DFT results

| formula | symmetry | system | functional | remark | result | observed |
|---|---|---|---|---|---|---|
| Ca<sub>3</sub>Ag<sub>2</sub>Ga | P4/mmm, tetragonal | under biaxial strain of -1% in the (100) plane | r2SCAN | - | unit-cell parameter c 11.25 angstrom; D<sub>calc</sub> 4.594 g/cm3; average nearest-neighbor distance 3.164 angstrom; shortest Ag–X distance (X in the first shell) 3.168 angstrom; distance from silver to the furthest atom in its first coordination sphere 3.178 angstrom; out-of-plane strain normal to (100) 0.694 % | - |
| RbKCl2F12 | R-3 | +1% biaxial strain in the (11-20) plane | HSE06 | - | unit-cell parameter c 14.95 angstrom; D<sub>calc</sub> 2.778 g/cm3; average nearest-neighbor distance 1.924 angstrom; shortest F–X distance (X in the first shell) 1.767 angstrom; distance from fluorine to the furthest atom in its first coordination sphere 1.779 angstrom | - |
| ilmenite cadmium metastannate | R-3, rhombohedral | -1.2% [1-100] uniaxial strain | HSE06 | - | unit-cell parameter c 15.13 angstrom; D<sub>calc</sub> 7.161 g/cm3; average nearest-neighbor distance 2.077 angstrom; shortest Cd–X distance (X in the first shell) 2.217 angstrom; distance from cadmium to the furthest atom in its first coordination sphere 2.493 angstrom; mean transverse normal strain 0.448 % | unstrained CdSnO3 (ilmenite, R-3): a = 5.453, c = 14.96 Å (298 K); unstrained CdSnO3 (perovskite type, Pnma): density = 7.615 g/cm³ (X-ray cell volume) |
| Ag<sub>7</sub>Zr<sub>6</sub>F<sub>31</sub> | R-3, rhombohedral | -0.5% [11-20] uniaxial strain | HSE06 | - | unit-cell parameter c 9.923 angstrom; D<sub>calc</sub> 5.582 g/cm3; average nearest-neighbor distance 2.171 angstrom; shortest Ag–X distance (X in the first shell) 2.475 angstrom; distance from silver to the furthest atom in its first coordination sphere 3.169 angstrom; mean transverse normal strain 0.190 % | unstrained Ag7Zr6F31 (R-3): a = 14.009, c = 9.79 Å (diffraction) |
| Ti<sub>2</sub>Ag<sub>5</sub> | I4/mmm, tetragonal | +0.75% [100] uniaxial strain | r2SCAN | - | unit-cell parameter c 28.45 angstrom; D<sub>calc</sub> 8.741 g/cm3; average nearest-neighbor distance 2.869 angstrom; shortest Ag–X distance (X in the first shell) 2.898 angstrom; distance from silver to the furthest atom in its first coordination sphere 2.923 angstrom; mean transverse normal strain -0.291 % | - |
| Zr<sub>4</sub>ZnC<sub>2</sub>Bi | P-6m2, hexagonal | under biaxial strain of +2% in the (10-10) plane | r2SCAN | - | unit-cell parameter c 14.67 angstrom; D<sub>calc</sub> 7.492 g/cm3; average nearest-neighbor distance 2.500 angstrom; shortest Bi–X distance (X in the first shell) 3.191 angstrom; distance from bismuth to the furthest atom in its first coordination sphere 3.461 angstrom; out-of-plane strain normal to (10-10) -1.449 % | - |
| epsilon-tricobalt nitride | - | under biaxial strain of -0.8% in the (10-10) plane | PBEsol | - | unit-cell parameter c 4.239 angstrom; D<sub>calc</sub> 8.656 g/cm3; average nearest-neighbor distance 1.840 angstrom; shortest N–X distance (X in the first shell) 1.838 angstrom; distance from nitrogen to the furthest atom in its first coordination sphere 1.846 angstrom; out-of-plane strain normal to (10-10) 0.817 % | unstrained Co3N (hexagonal close-packed): density = 7.92 g/cm³ |
| SrCaRh2O6 | C2/m | - | r2SCAN | doubtful: two programs disagree under PBEsol | unit-cell parameter c 14.78 angstrom | - |